Calculated properties

r2SCAN+D3(BJ) gives tetragonal Ga2 Se2 Te1 [I41md, tetragonal] (-0.75% equibiaxial strain in (001)) a directional harmonic mean hole mass ⟨1/m_h*⟩⁻¹ of 0.483 m0.
GLLB-SC predicts that monoclinic ordered Mg0.2Cd0.8S0.6Te0.1Se0.3 [Pm, monoclinic] (pressurized to 4 GPa) has a directional harmonic mean hole mass ⟨1/m_h*⟩⁻¹ of 0.560 m0.
GLLB-SC gives tetragonal zirconia (+2.25% shear, axes [001] and [110]) (remark: doubtful) a directional harmonic mean hole mass ⟨1/m_h*⟩⁻¹ of 2.145 m0.
PBEsol+U gives cubic Ni1 O6 Sr1 Ta1 Y1 [F-43m, cubic] (remark: doubtful) a directional harmonic mean hole mass ⟨1/m_h*⟩⁻¹ of 0.646 m0.
r2SCAN+rVV10 predicts that monoclinic C2H6N4O2 [P21/c, monoclinic] has a directional harmonic mean hole mass ⟨1/m_h*⟩⁻¹ of 3.789 m0.
DFT-PBEsol gives rhombohedral barium orthovanadate [R-3m, rhombohedral] a directional harmonic mean hole mass ⟨1/m_h*⟩⁻¹ of 2.186 m0.
HLE16 gives monoclinic ordered AsSbSe1.5Te1.5 [P2/m, monoclinic] a directional harmonic mean hole mass ⟨1/m_h*⟩⁻¹ of 0.279 m0.
DFT-r2SCAN predicts that ZrGe2Si3N8 [Cc] (remark: doubtful) has a directional harmonic mean hole mass ⟨1/m_h*⟩⁻¹ of 1.739 m0.
SOGGA11 gives tetragonal calcium titanate [I4/mcm, tetragonal] ([110] axis strained by +1.5%, remaining dimensions unchanged) (remark: doubtful) a directional harmonic mean hole mass ⟨1/m_h*⟩⁻¹ of 1.958 m0.
GLLB-SC predicts that orthorhombic Al3 As1 N2 [Cmc21, orthorhombic] has a directional harmonic mean hole mass ⟨1/m_h*⟩⁻¹ of 1.023 m0.
DFT-r2SCAN predicts that tetragonal Ca1 O4 Ru1 [I41/amd, tetragonal] (-3% equibiaxial strain in (001)) has a directional harmonic mean hole mass ⟨1/m_h*⟩⁻¹ of 2.926 m0, a max. atomic spin moment m_s of 1.069 Bohr magnetons and an average of the two in-plane principal stresses (tension taken as positive) of -5.081 GPa.
AM05 predicts that orthorhombic ordered In0.4Al0.6As0.6Sb0.4 [Imm2, orthorhombic] has a directional harmonic mean hole mass ⟨1/m_h*⟩⁻¹ of 0.121 m0.
In the lab, TiS3 (P21/m) shows a hole mass of 0.37 m_e (along a, nano-ARPES). GLLB-SC predicts that TiS3 [P21/m] has a directional harmonic mean hole mass ⟨1/m_h*⟩⁻¹ of 0.710 m0.
DFT (LDA) predicts that rhombohedral aluminum carbide (+3.38% shear, axes [0001] and [11-20]) has a directional harmonic mean hole mass ⟨1/m_h*⟩⁻¹ of 0.759 m0, a strain-induced change in total energy of 4.373 meV per atom and a shear stress σ_s of 3.671 GPa.
DFT-r2SCAN gives trigonal Cd1 Hg1 Mg1 S3 [P3m1, trigonal] a directional harmonic mean hole mass ⟨1/m_h*⟩⁻¹ of 0.425 m0.
rVV10 predicts that triclinic C10H18Br2N4Se2Sn [P-1, triclinic] (remark: doubtful) has a directional harmonic mean hole mass ⟨1/m_h*⟩⁻¹ of 2.546 m0.
TASK predicts that rhombohedral Al5 As1 In2 Sb6 [R3m, rhombohedral] has a directional harmonic mean hole mass ⟨1/m_h*⟩⁻¹ of 0.210 m0 and an optical transition energy (median) of 4.638 eV.
DFT-r2SCAN gives IrBiSe [P213] (+0.8% uniaxial strain along [111]) a directional harmonic mean hole mass ⟨1/m_h*⟩⁻¹ of 0.355 m0, a strain-induced change in total energy of 0.726 meV per atom and a σ_uniaxial (tensile > 0) of 1.376 GPa.
DFT-PBEsol gives orthorhombic B1 Ga1 O4 Sr1 [Pnma, orthorhombic] a directional harmonic mean hole mass ⟨1/m_h*⟩⁻¹ of 1.937 m0.
Experimentally, P (black, Cmce) at ambient pressure has a hole mass of 0.17 m_e (principal component 1). r2SCAN+D3(BJ) gives rhombohedral phosphorus [R-3m, rhombohedral] (pressurized to 2 GPa) (remark: doubtful: two programs disagree under rVV10) a directional harmonic mean hole mass ⟨1/m_h*⟩⁻¹ of 1.544 m0.
DFT-PBEsol gives monoclinic Fe2 K6 O5 [Cm, monoclinic] (uniaxially strained by +1.6% along [001]) (remark: doubtful) a directional harmonic mean hole mass ⟨1/m_h*⟩⁻¹ of 6.629 m0.
r2SCAN+D3(BJ) predicts that tetragonal xenon tetrafluoride [I4/m, tetragonal] has a directional harmonic mean hole mass ⟨1/m_h*⟩⁻¹ of 3.029 m0.
DFT-PBEsol gives ZrTi3Pt4In2Sb2 [C2] a directional harmonic mean hole mass ⟨1/m_h*⟩⁻¹ of 0.736 m0.
r2SCAN+D3(BJ) predicts that triclinic C16H11IO [P1, triclinic] has a directional harmonic mean hole mass ⟨1/m_h*⟩⁻¹ of 2.347 m0.
LAK predicts that Ba2SnWS6 [Pmn21] has a directional harmonic mean hole mass ⟨1/m_h*⟩⁻¹ of 0.911 m0.
GAM predicts that trigonal Cd3 Mg3 S4 Se2 [P3m1, trigonal] (+3% biaxial strain in (0001), no Poisson relaxation) has a directional harmonic mean hole mass ⟨1/m_h*⟩⁻¹ of 0.545 m0, a strain-induced change in total energy of 13.74 meV per atom and an average of the two in-plane principal stresses (tension taken as positive) of 2.891 GPa.
LDA (VWN) predicts that cubic Co1 Li1 Si1 Zr1 [F-43m, cubic] (remark: doubtful) has a directional harmonic mean hole mass ⟨1/m_h*⟩⁻¹ of 1.254 m0.
DFT (LDA) gives rhombohedral As2 Cd1 Cs4 [R-3m, rhombohedral] a directional harmonic mean hole mass ⟨1/m_h*⟩⁻¹ of 0.952 m0.
DFT-r2SCAN gives monoclinic Pt2 Se6 Zr1 [C2/m, monoclinic] a directional harmonic mean hole mass ⟨1/m_h*⟩⁻¹ of 0.540 m0.
TASK predicts that monoclinic arsenic monosulfide [C2/c, monoclinic] (pressurized to 1.5 GPa) has a directional harmonic mean hole mass ⟨1/m_h*⟩⁻¹ of 0.651 m0.
GLLB-SC predicts that monoclinic C2 Hg1 N2 Se2 [C2/m, monoclinic] (pressurized to 2 GPa) has a directional harmonic mean hole mass ⟨1/m_h*⟩⁻¹ of 0.949 m0.
HSE06+D3 predicts that trigonal ordered Ga0.5Al0.5Te0.375Se0.125S0.5 [P3m1, trigonal] ([11-20] axis strained by -4.5%, remaining dimensions unchanged) (remark: doubtful) has a directional harmonic mean hole mass ⟨1/m_h*⟩⁻¹ of 0.272 m0.